{"compound": "monoclinic ordered Zr₀.₂₅Ti₀.₇₅Si", "space_group": "No. 6", "method": "DFT-PBE", "cell volume per atom [Å^3/atom]": 16}
{"compound": "tetragonal barium titanate", "space_group": "No. 99", "experimental value": "band gap 3.26 eV (tetragonal, 298 K)", "method": "GW (G0W0@PBEsol)", "theoretical energy gap [eV]": 3.4}
{"compound": "TiHfCN", "space_group": "P4/mmm", "system": "-1% biaxial strain in the (001) plane", "method": "MS2", "DOS near EF (about ±0.2 eV) [states/eV per atom]": 0.262, "average electron speed at the Fermi level [10⁵ m/s]": 7.406, "ΔE vs. the undeformed cell [meV atom⁻¹]": 5.251, "half-trace of the in-plane stress tensor (compression negative) [GPa]": -7.485}
{"compound": "Cd2SeTe", "space_group": "R3m", "method": "SCAN", "remark": "doubtful: it includes the strain energy of another functional's geometry", "formation enthalpy [eV per atom]": -0.6}
{"compound": "Nb3Sb", "space_group": "Pm-3n", "system": "+1.6% biaxial strain in the (001) plane", "experimental value": "unstrained Nb3Sb (Pm-3n): band gap 0 eV (a metal, no gap)", "method": "DFT-PBEsol", "theoretical energy gap [eV]": 0.0}
{"compound": "AgBF4", "space_group": "Cmcm", "experimental value": "AgBF4 (Pnma): volume 12.09 Å³/atom (diffraction)", "method": "PBEsol+U", "cell volume per atom [Å^3/atom]": 13}
{"compound": "layered lithium cobalt oxide", "space_group": "No. 166", "method": "GW (G0W0@PBE)", "theoretical minimum direct energy gap [eV]": 1.848}
{"compound": "orthorhombic AuAl", "space_group": "No. 62", "experimental value": "AuAl (phase not stated): formation enthalpy -18.5 kcal/mol (298 K)", "method": "PET-MAD-S 1.6 (machine-learned potential)", "formation enthalpy [eV per atom]": -0.4}
{"compound": "rutile titanium dioxide", "space_group": "No. 136", "system": "uniaxially strained by +0.75% along [001]", "experimental value": "unstrained TiO2 (rutile, P42/mnm): smallest direct gap 3.2 eV", "method": "WC", "theoretical minimum direct energy gap [eV]": 1.774}
{"compound": "bcc titanium", "experimental value": "shear modulus 15.3 GPa (β (bcc), 1273 K, average computed from measured single-crystal constants); Ti (P63/mmc): Young's modulus 110 GPa (annealed)", "method": "EAM (force field)", "remark": "doubtful: the cell is unstable against strain in DFT", "VRH shear modulus G [GPa]": 30.45, "aggregate Young's modulus Y (VRH) [GPa]": 83.81}
{"compound": "orthorhombic HfNbO₄", "space_group": "No. 31", "method": "DFT-PBE", "DOS near EF (about ±0.4 eV) [states/eV per atom]": 0.384}
{"compound": "Cr3Fe3Ir2", "space_group": "P-6m2", "method": "r2SCAN+rVV10", "formation enthalpy [eV per atom]": 0.3}
{"compound": "tetragonal InSe (indium monoselenide)", "space_group": "No. 140", "experimental value": "InSe (rhombohedral, R3m): density 5.59 g/cm³", "method": "DFT-PBEsol", "density [g/cm^3]": 6.078, "average nearest-neighbour interatomic distance [Å]": 2.807, "unit cell dimension a [Å]": 7.933, "c [Å]": 6.730, "Se-site bond length averaged over the 2 nearest neighbours [Å]": 2.621}
{"compound": "In", "space_group": "Fm-3m", "method": "DFT-PBEsol", "DOS near EF (about ±0.2 eV) [states/eV per atom]": 0.451, "average electron speed at the Fermi level [10⁵ m/s]": 14.64, "elastic tensor component C11 [GPa]": 43.92, "elastic tensor component C12 [GPa]": 44.72, "elastic tensor component C44 [GPa]": 10.14}
{"compound": "rhombohedral TaNb₆N₇", "space_group": "No. 148", "method": "DFT-PBEsol", "formation enthalpy [eV per atom]": -1.2}
{"compound": "cubic TiSiO₄ (titanium orthosilicate)", "space_group": "No. 216", "system": "at 2 GPa", "method": "WC", "theoretical energy gap [eV]": 4.2}